Experimentally, NdCo4Ga (alloy, P6/mmm) has a saturation moment per atom of 1.117 μB (4 K, magnetisation to 9 T). Experimentally, NdCo4Ga (alloy, P6/mmm) has an ordered moment of 3 μB (for Nd, 2 K, powder neutron diffraction). r2SCAN meta-GGA predicts that hexagonal NdCo₄Ga (No. 191) (remark: 4f moments left out) has a largest site-resolved magnetic moment of 1.81 μ_B, a spontaneous magnetization of 0.00 T, an absolute spin polarisation at the Fermi level of 0.00 % and an E(lowest non-FM order) − E(FM) of -17 meV per magnetic atom.

BEEF-vdW gives orthorhombic GdCuGa₂ (No. 63) a largest site-resolved magnetic moment of 6.99 μ_B, a spontaneous magnetization of 1.11 T, an absolute spin polarisation at the Fermi level of 8 % and an E(lowest non-FM order) − E(FM) of 9 meV per magnetic atom.

r2SCAN meta-GGA predicts that trigonal Ti₃NbAl₂ (No. 164) (remark: the magnetic order is undecided) has a largest site-resolved magnetic moment of 0.08 μ_B, a spontaneous magnetization of 0.01 T, an absolute spin polarisation at the Fermi level of 9 % and an E(lowest non-FM order) − E(FM) of 0.0 meV per magnetic atom.

r2SCAN meta-GGA gives cubic LiEu₄B₃N₆ (No. 229) a largest site-resolved magnetic moment of 6.72 μ_B, a spontaneous magnetization of 1.66 T, an absolute spin polarisation at the Fermi level of 100 % and an E(lowest non-FM order) − E(FM) of 22 meV per magnetic atom.